Crystal & Symmetry & Case & Theory & Computed bandgap energy [eV] & experiment \\
\hline
cubic BAs & F-43m & at 8 GPa & GW (G₀W₀@PBE) & 1.72 & BAs (cubic (zinc blende), F-43m) at ambient pressure: band gap = 1.82 eV (single crystal, 300 K, UV-visible absorption) \\
A15 V$_3$Sn & Pm$\bar{3}$n & - & revPBE & 0.00 & band gap = 0 eV (a metal, no gap) \\
calcium carbodiimide & R$\bar{3}$m & - & HSE06@PBE & 4.84 & - \\
BeZnSe$_2$ & P$\bar{4}$m2 & - & GW (G₀W₀@PBEsol) & 3.49 & - \\
YAlN$_2$ & P3m1 & - & GW (G₀W₀@PBE) & 2.69 & - \\
dolomite-type MgCdC$_2$O$_6$ & - & - & HSEsol & 5.62 & - \\
caesium auride & Pm$\bar{3}$m & - & PBE0 & 1.76 & optical gap = 2.6 eV (CsCl type, 298 K) \\
rocksalt tantalum(IV) carbide & - & at 12 GPa & r2SCAN & 0.00 & - \\
alpha-gallium(III) fluoride & - & - & HSE06@PBE & 7.32 & band gap = 9.8 eV \\
potassium lanthanum sulfide & R$\bar{3}$m & - & B3LYP & 4.02 & KLaS2 (R-3m): band gap = 3.82 eV (doped, band edge in photoluminescence excitation) \\
ZrPtGe & F-43m & - & PBE0@PBE & 2.08 & - \\
alpha-quartz SiO2 & P3221 & - & HSE06@PBE & 7.69 & band gap = 8.9 eV (hexagonal, direct) \\
NaSnN & P6$_3$mc & - & HSE06@PBE & 1.69 & - \\
aluminium & Fm$\bar{3}$m & +2% uniaxial strain along [001] & vdW-DF & 0.00 & unstrained Al (Fm-3m): band gap = 0 eV (a metal, no gap) \\
zincblende cadmium(II) telluride & - & - & PBEsol & 0.68 & band gap = 1.44 eV (β, 300 K) \\
rhombohedral barium metatitanate & R3m & +1.5% uniaxial strain along [0001] & GW (G₀W₀@PBE) & 3.95 & unstrained BaTiO3 (tetragonal, P4mm): band gap = 3.26 eV (298 K) \\
niobium gallium carbide MAX phase & - & - & LDA & 0.00 & - \\
Y$_3$GaN$_4$ & P$\bar{4}$m2 & - & B3LYP & 2.72 & - \\
ZnHg3Se4 & P-43m & - & HSE06 & 0.48 & - \\
strontium acetylide & I4/mmm & on the lattice of CaC2 & GW (G₀W₀@PBE) & 2.72 & - \\
wurtzite ZnO & P63mc & -1% biaxial strain in the (0001) plane & RPBE & 1.06 & unstrained ZnO (wurtzite, P63mc): band gap = 3.37 eV (bulk) \\
wurtzite aluminium nitride & - & +3% biaxial strain in the (0001) plane & GW (G₀W₀@PBE) & 5.13 & unstrained AlN (wurtzite, P63mc): band gap = 6.2 eV (298 K) \\
NaCl-type calcium monoselenide & - & - & PBE0 & 3.63 & band gap = 3.85 eV (NaCl structure, 2 K, indirect, X-Gamma) \\
Ba4Te3S & Pm-3m & - & r2SCAN+D3(BJ) & 2.05 & - \\
SrMoS$_4$ & I4$_1$/a & - & HSE06@PBE & 1.78 & - \\
LaGa6 & Pm-3m & - & LDA & 0.00 & - \\
ordered Sc$_{0.5}$Al$_{0.5}$N & R$\bar{3}$m & +0.8% biaxial strain in the (0001) plane & HSE06 & 1.92 & - \\
ZrWN & P3m1 & on the lattice of ZrWC & WC & 0.00 & - \\
zinc-blende AlP & F-43m & +2.4% uniaxial strain along [001], other dimensions held & HSE06@PBE & 2.26 & unstrained AlP (F-43m): band gap = 2.45 eV (300 K, indirect absorption edge) \\
cubic zinc monosulfide & - & at 10 GPa & HSE06@PBE & 3.95 & ZnS (sphalerite, F-43m) at ambient pressure: band gap = 3.6 eV \\
SrGaGeH & P3m1 & - & HSE06@PBE & 1.01 & - \\
lithium zirconium nitride & P$\bar{3}$m1 & +1.6% biaxial strain in the (0001) plane, other dimensions held & PBEsol & 1.78 & - \\